Calculated properties

With MACE-MPA-0 (machine-learned potential), we obtain for KAlHf2O6 (space group P4/mmm, #123) (remark: without LO-TO splitting) a highest phonon wavenumber at q = 0 (without LO–TO splitting) of 818 cm⁻¹.

In experiments on PbSnO3 (Fd-3m), the band gap is 2.8 eV (powder, UV-vis diffuse reflectance). Calculations on cubic perovskite PbSnO3 (space group Pm-3m) with TASK yield a computed minimum direct band gap of 3.634 eV.

Calculations on MnCdTe2 (space group R3m, #160) (at 1 GPa) with PET-OMat-S (machine-learned potential) (remark: not the ground state) yield an atomic volume of 33.2 Å^3/atom.

Calculations on Ba2BiTaS6 (space group Fm-3m) (at 4 GPa) with DFT-PBEsol yield a cell length a of 9.963 Å, a ρ_calc of 5.755 g cm⁻³, a ⟨dNN⟩ of 2.628 Å, a min. S–1NN distance of 2.374 Å, a longest S–X distance (X = first-shell neighbor) of 2.607 Å and a volumetric strain of -5.044 %.

With DFT-PBE, we obtain for Sr3TiRu2O9 (space group Cmmm, #65) (uniaxial strain ε = +0.75% along [100]) a magnetic moment of 0.24 μ_B/atom.

Calculations on NiRu3Si8 (space group Pm-3m, #221) with MACE-MPA-0 (machine-learned potential) yield an atomic volume of 14.8 Å^3/atom.

Calculations on Ba2PbP2 (space group Cmc21, #36) (using the Ba2PbAs2 cell parameters) with PBE0@PBE yield a computed minimum direct band gap of 1.574 eV.

Calculations on cubic Ni4N (biaxially strained by +1% in the (110) plane) with MACE-MPA-0 (machine-learned potential) yield an atomic volume of 10.1 Å^3/atom.

Calculations on SnGe2SiO8 (space group C2/m, #12) (biaxially strained by +1.5% in the (001) plane) with r²SCAN+D3(BJ) yield a hole effective mass mh* harmonically averaged over directions of 1.417 mₑ.

With DFT-PBE, we obtain for Li2NbBiO6 (space group R3, #146) a conduction-band effective mass of 0.67 mₑ.

Calculations on Nb2Ru3Co3 (space group P-4m2, #115) with DFT-PBEsol yield a density of states N(E) averaged over approximately EF ± 0.2 eV of 1.081 states/eV per atom.

With DFT (r2SCAN), we obtain for Zn5S3SeTe (space group Imm2, #44) (biaxially strained by -0.5% in the (001) plane) a cell length a of 3.947 Å, a unit-cell edge length b of 3.949 Å, a unit-cell parameter c of 27.88 Å, a ρ_calc of 4.812 g cm⁻³, a ⟨dNN⟩ of 2.397 Å and a min. S–1NN distance of 2.355 Å.

Calculations on Li2FeO3 (space group Cmc21, #36) (biaxially strained by -1% in the (100) plane) with DFT-PBEsol yield a magnetic moment of 0.00 μ_B/atom.

In the lab, unstrained C (diamond, Fd-3m) shows a smallest direct gap of 7.3 eV (Γ25'v to Γ15c). Calculations on BC8 C (biaxially strained by +2.4% in the (110) plane) with DFT (LDA) yield a computed minimum direct band gap of 2.576 eV.

In the lab, GaSb (F-43m) shows a formation enthalpy of -41.8 kJ/mol (298 K). With rSCAN, we obtain for GaSb (space group P-6m2, #187) (remark: doubtful: it includes the strain energy of another functional's geometry) an E_f of 0.28 eV/atom.

Calculations on SnC (space group P63mc) with DFT (r2SCAN) yield a computed minimum direct band gap of 1.034 eV.